DFT results

We ran WC on the Mg-Sn compound MgSn (Pm-3m) (remark: doubtful) and found that its average Fermi velocity is 13.05 10⁵ m/s.

We ran GGA-PBEsol on the lutetium thallium carbide Lu<sub>3</sub>TlC (Pm-3m) and found that its ΔH<sub>f</sub> is -0.57 eV atom⁻¹.

We ran revTPSS on FeK<sub>2</sub>O<sub>2</sub>F<sub>4</sub> (C2/m) and found that its calculated energy gap is 0.93 eV.

We ran r2SCAN meta-GGA on HgCdSSe (P3m1) (remark: doubtful: the gap is so narrow that the bands may be inverted) and found that its average electron effective mass is 0.03 m0.

When Cu<sub>2</sub>YLaCa<sub>2</sub>Se<sub>6</sub> (Pm) is calculated with SevenNet-l3i5 (machine-learned potential), the shear modulus (VRH average) is 17.66 GPa, the VRH Young's modulus is 47.04 GPa, the Poisson's ratio (Hill) is 0.332, the speed of sound (longitudinal, polycrystalline) is 3.762 km/s, the polycrystalline shear wave velocity is 1.887 km/s and the Debye temperature from elastic constants is 214.5 K.

When P (R-3m) (at 4 GPa) is calculated with SCAN+rVV10, the average volume per atom is 20.5 Å³ per atom. In the lab, P (Cmce) at ambient pressure shows a volume of 19.03 Å³/atom (293 K, diffraction).

We ran HSE06 hybrid DFT on ZnLi<sub>2</sub>GeS<sub>4</sub> (I-42m) (remark: doubtful) and found that its m<sub>h</sub>* (harmonic average over directions) is 0.686 m0.

When SiZr<sub>3</sub>SnO<sub>10</sub> (R3m) is calculated with GGA-PBEsol, the average volume per atom is 10.3 Å³ per atom.

When the calcium titanium hydride CaTiH<sub>5</sub> (Imma) is calculated with r2SCAN+D3(BJ), the ΔH<sub>f</sub> is -0.26 eV atom⁻¹.

We ran r2SCAN meta-GGA on the silver aluminum phosphide Ag<sub>8</sub>Al<sub>2</sub>P (C2/m) (on the lattice of Pd8Al2P) and found that its near-Fermi-level density of states (DOS, window half-width ≈ 0.4 eV) is 0.282 states/eV per atom.

We ran DFT-LDA on the strontium aluminum germanide Sr<sub>3</sub>Al<sub>2</sub>Ge<sub>2</sub> (Immm) (-1.5% biaxial strain in the (100) plane) and found that its calculated energy gap is 0.00 eV.

We ran rev-vdW-DF2 on Al<sub>3</sub>B<sub>3</sub>N<sub>4</sub>As<sub>2</sub> (P3m1) (-1% biaxial strain in the (0001) plane) and found that its average volume per atom is 11.1 Å³ per atom.

We ran rev-vdW-DF2 on the titanium tin selenide Ti<sub>2</sub>SnSe<sub>6</sub> (P-31m) (at 1 GPa) and found that its near-Fermi-level density of states (DOS, window half-width ≈ 0.2 eV) is 0.397 states/eV per atom.

We ran PET-OMat-S (machine-learned potential) on ScTaPd6 (Amm2) and found that its shear modulus (VRH average) is 85.04 GPa, its VRH Young's modulus is 217.1 GPa, its frequency of the highest optical mode at Γ in the computed cell is 220.9 cm⁻¹, its energy relative to the P4/mmm ordering is -2.104 meV per atom, its Poisson's ratio (Hill) is 0.277 and its speed of sound (longitudinal, polycrystalline) is 4.917 km/s.

When the Au-In-Bi compound Au<sub>2</sub>In<sub>3</sub>Bi<sub>2</sub> (Fmm2) is calculated with v2-sregTM, the calculated energy gap is 0.00 eV.

We ran PET-OMAD-S+D3(BJ) (machine-learned potential) on ordered Mg<sub>0.5</sub>Zn<sub>0.5</sub>S (Pmc2<sub>1</sub>) (-3.6% uniaxial strain along [010]) and found that its energy difference ΔE with respect to the unstrained lattice is 5.135 meV per atom and its uniaxial normal stress (compression negative) is -2.165 GPa.

When Co2Ag3Al3 (P4/mmm) (at 5 GPa) is calculated with DFT-LDA, the magnetic moment per atom is 0.05 Bohr magnetons per atom.

We ran GGA-PBEsol on the Ru-Co-Ni compound Ru<sub>2</sub>Co<sub>2</sub>Ni<sub>3</sub> (Cmmm) and found that its ΔH<sub>f</sub> is 0.18 eV atom⁻¹.

When Fe5Co2Ni (I4/mmm) (+2% biaxial strain in the (001) plane) is calculated with PET-OMat-S (machine-learned potential), the average volume per atom is 11.7 Å³ per atom.

When 4Hb-TaS<sub>2</sub> (+1.5% uniaxial strain along [1-100]) is calculated with rev-vdW-DF2, the average volume per atom is 19.2 Å³ per atom. When unstrained TaS2 (Fmm2) is measured, the volume is 35.06 Å³/atom (diffraction).

When Fe<sub>2</sub>TeS<sub>6</sub> (P4<sub>2</sub>/mnm) is calculated with optB88-vdW, the magnetic moment per atom is 0.49 Bohr magnetons per atom.

When TiZnMg2 (P4/mmm) is calculated with WC, the near-Fermi-level density of states (DOS, window half-width ≈ 0.2 eV) is 0.867 states/eV per atom and the average Fermi velocity is 3.161 10⁵ m/s.

We ran GGA-PBEsol on the iron gallium carbide Fe<sub>2</sub>GaC (P-6m2) (-3% biaxial strain in the (10-10) plane) and found that its lattice parameter c is 11.44 Å, its density ρ is 8.021 g/cc, its average nearest-neighbor distance is 2.036 Å, its minimum first-shell distance around Ga is 2.511 Å, its longest center-to-vertex distance in the Ga coordination polyhedron is 2.891 Å and its strain perpendicular to the (10-10) plane is 3.282 %.

When NbVSe4 (Pm) is calculated with DFT-LDA, the magnetic moment per atom is 0.13 Bohr magnetons per atom.